DFT results

[MACE-MPA-0 (machine-learned potential)] lead tin hafnium oxide (Pb2SnHfO6) (No. 123) (remark: without LO-TO splitting): highest Γ-point phonon frequency = 716 cm-1
[SevenNet-l3i5 (machine-learned potential)] Ag2Cu7Sn2Sb (P3m1): E_form = 0.07 eV/atom
[PBE] ruthenium aluminum boride (RuAl2B6) (No. 166), R-3m order with 67% unlike pairs: average volume per atom = 8.6 Å³/atom
[PBE] lead zirconium tin oxide (Pb2ZrSnO6) (No. 107), +0.5% biaxial strain in the (001) plane: average volume per atom = 14.7 Å³/atom
[Stillinger-Weber (force field)] zinc-blende ZnSe (No. 216), +1.5% biaxial strain in the (001) plane (remark: without LO-TO splitting): highest Γ-point phonon frequency = 336 cm-1 [measured: unstrained ZnSe (zinc blende, F-43m): highest zone-centre phonon 205 cm⁻¹ (powder, 300 K, Raman scattering)]
[rev-vdW-DF2] cadmium tin selenide (CdSnSe2) (No. 99): density of electronic states g(E) within roughly 0.2 eV on either side of the Fermi level = 0.220 states/eV per atom, avg. Fermi velocity vF = 4.296 10⁵ m/s
[PBE] Cd2AgZn intermetallic (No. 225) (remark: without LO-TO splitting): highest Γ-point phonon frequency = 119 cm-1
[PBE+U] RbPCrO4 (No. 33): net spin moment = 0.00 μB per atom
[PBE] WMoRuB2 (Cmmm) (remark: doubtful: it includes the strain energy of another functional's geometry): E_form = -0.27 eV/atom
[r²SCAN] ZrNbN2 (P4/mmm), -2% uniaxial strain along [110]: average volume per atom = 11.2 Å³/atom
[PBEsol] ordered AlP0.875As0.125 (No. 146): E_form = -0.42 eV/atom
[PBEsol] yttrium scandium gallium nitride (YScGaN3) (No. 8), -3% biaxial strain in the (001) plane, other dimensions held: conduction-band effective mass = 0.23 mₑ
[PBE] cesium sodium lanthanum fluoride (Cs2NaLaF6) (No. 225): conduction-band effective mass = 0.48 mₑ
[PBE] MgZn2Se3 (Pmm2): ρ = 4.399 g/cm^3, mean nearest-neighbour distance = 2.502 angstrom, a-axis lattice constant = 4.111 angstrom, b lattice parameter = 12.35 angstrom, unit cell dimension c = 5.826 angstrom, ⟨dNN⟩ (Se site, 4-fold coordination) = 2.522 angstrom
[PBEsol] antiperovskite La3InC: ρ = 6.547 g/cm^3, mean nearest-neighbour distance = 2.797 angstrom, a-axis lattice constant = 5.166 angstrom, ⟨dNN⟩ (In site, 12-fold coordination) = 3.653 angstrom [measured: a = 5.2 Å (powder X-ray diffraction)]
[r²SCAN] IrCoCuAl (F-43m): net spin moment = 0.37 μB per atom